formula, space group, case, functional, remark, calculated lowest direct bandgap [eV], measured
orthorhombic LaScO3, Pnma, -2% biaxial strain in the (001) plane, PBEsol, -, 3.855, unstrained LaScO3 (Pnma): band gap 6.0 eV (onset of optical conductivity)
Rb2O6BrCl, Cm, on the lattice of Cs2O6BrCl, PBE0@PBE, -, 6.531, -
AgHZnP2O7, P-1, lattice fixed to that of NaHZnP2O7, PBE+D3, -, 2.655, -
ZnTe, F-43m, "(001) in-plane biaxial strain of +2.4%, no out-of-plane cell relaxation", PBE0, -, 2.221, unstrained ZnTe (F-43m): band gap 2.26 eV (bulk)
InSbS3, C2/m, -, PBE+D3(BJ), -, 1.228, -
Li2Sr2CTe, Pmn21, "ε_[100] = +1.6%, uniaxial", HSE06@PBE, -, 1.238, -
Al2S3, Cc, lattice fixed to that of Al2Se3, PBE0@PBE, -, 4.378, "unstrained Al2S3 (α, P61): band gap 4.1 eV (300 K)"
BaPbZr2O6, Amm2, +4.5% biaxial strain in the (001) plane, PBE0@PBE, -, 5.611, -
SrLaAlO4, I4mm, -, HSE03, -, 4.559, -
Sn4S5Se3, Cm, -1% biaxial strain in the (001) plane, SCAN, -, 0.737, "unstrained SnS1.25Se0.75 (alloy, P-3m1): optical gap 1.71 eV (300 K, piezoreflectance)"
ZrPtGe, F-43m, -, PBE0, -, 3.219, -
ordered TlTa0.5Nb0.5O3, P4/mmm, "uniaxial [110] strain of +3%, laterally clamped", PBEsol, doubtful: the gap is so narrow that the bands may be crossed or inverted, 0.034, -